How well do first-principles methods describe quaternary Heusler MnCoNiSn?

Net moment: calculated: PBEsol+SOC 1.236 μB/atom; DFT-r2SCAN 1.492 μB/atom; WC 1.191 μB/atom; DFT-PBE 1.26 μB/atom; DFT (LDA) 1.094 μB/atom; AM05 1.174 μB/atom; rVV10 1.248 μB/atom; r²SCAN+rVV10 1.49 μB/atom; DFT-HSE06 1.515 μB/atom; LDA+SOC 1.155 μB/atom; HISS 1.531 μB/atom; DFT-PBEsol 1.214 μB/atom; SCAN 1.493 μB/atom; MS-PBEl 1.481 μB/atom | measured: 1.2 μB (saturation moment per atom, 5 K, magnetisation isotherm to 50 kOe)